When ordered Cd0.8Hg0.2Se0.2Te0.8 [P1, No. 1] is calculated with DFT-LDA, the cell volume per atom is 31.4 Å^3/atom.
When RbSnCl3 [Amm2, No. 38] is calculated with GGA-PBEsol, the cell volume per atom is 33.5 Å^3/atom.
When rhombohedral CrCl3 is calculated with vdW-DF-C09, the cell volume per atom is 20.9 Å^3/atom. In the lab, CrCl3 (P3212) shows a volume of 22.60 Å³/atom (diffraction).
When Nb2VFe [P4/mmm, No. 123] is calculated with MACE-MPA-0 (machine-learned potential), the cell volume per atom is 15.2 Å^3/atom.
We ran HSE on Mg2OS [I-42d, No. 122] and found that its cell volume per atom is 16.3 Å^3/atom.
We ran Stillinger-Weber (force field) on Hg2ZnTe3 [P3m1, No. 156] and found that its cell volume per atom is 31.8 Å^3/atom.
When Li4SrBi2 [R-3m, No. 166] is calculated with GGA-PBEsol, the cell volume per atom is 23.8 Å^3/atom.
When AsP3Te6 [Cm] is calculated with rVV10, the cell volume per atom is 28.5 Å^3/atom.
We ran PET-MAD-S 1.6 (machine-learned potential) on Cu2GeSTe2 [Imm2, No. 44] and found that its cell volume per atom is 23.8 Å^3/atom.
We ran HSE on Mg2ZrO4 [C2/m, No. 12] and found that its cell volume per atom is 12.8 Å^3/atom.
When YPt2Ni3 [P6/mmm, No. 191] is calculated with r²SCAN, the cell volume per atom is 15.3 Å^3/atom.
We ran DFT-LDA on Hf3TaS2Se6 [P2/m] and found that its cell volume per atom is 22.1 Å^3/atom.